Computed values

HSE06 gives K3NO4 in Pnma a cell volume per atom of 15.6 Å3/atom. Measurements on K3NO4 (Pnma) find a volume of 15.38 Å³/atom (diffraction).